Task: estimate the r2SCAN result for Ga7As6Sb (space group I-4m2) (remark: without LO-TO splitting).
Answer: highest phonon wavenumber at q = 0 (without LO–TO splitting) 278 cm^-1

Q: What does PET-OMat-S (machine-learned potential) give for CoIr3Sb4Te4 (space group R3) ((0001)-plane biaxial strain: +2.4%, cell clamped out of plane) (remark: without LO-TO splitting)?
A: The highest phonon wavenumber at q = 0 (without LO–TO splitting) is 208 cm^-1.

Q: What does LDA give for Ni2AgZn (space group P4/mmm) (remark: without LO-TO splitting)?
A: The highest phonon wavenumber at q = 0 (without LO–TO splitting) is 271 cm^-1.

Task: estimate the PET-OMat-S (machine-learned potential) result for Cu3BiSe4 (space group P-43m) (remark: without LO-TO splitting).
Answer: highest phonon wavenumber at q = 0 (without LO–TO splitting) 188 cm^-1

Task: estimate the PBEsol+D3(BJ) result for Ba2HfSe4 (space group I4/mmm) (under biaxial strain of +1% in the (001) plane) (remark: without LO-TO splitting).
Answer: highest phonon wavenumber at q = 0 (without LO–TO splitting) 245 cm^-1

Task: estimate the MACE-MPA-0 (machine-learned potential) result for ilmenite-type MnTiO3 (remark: without LO-TO splitting).
Answer: highest phonon wavenumber at q = 0 (without LO–TO splitting) 643 cm^-1
When MnTiO3 (R-3) is measured, the highest zone-centre phonon is 684 cm⁻¹ (ilmenite, ceramic, 300 K, Raman spectroscopy).

Q: What does r2SCAN give for MgSeO4 (space group I-4) (under biaxial strain of -0.75% in the (001) plane) (remark: without LO-TO splitting)?
A: The highest phonon wavenumber at q = 0 (without LO–TO splitting) is 914 cm^-1.

Q: What does rVV10 give for TiAsH (space group F-43m) (remark: without LO-TO splitting)?
A: The highest phonon wavenumber at q = 0 (without LO–TO splitting) is 309 cm^-1.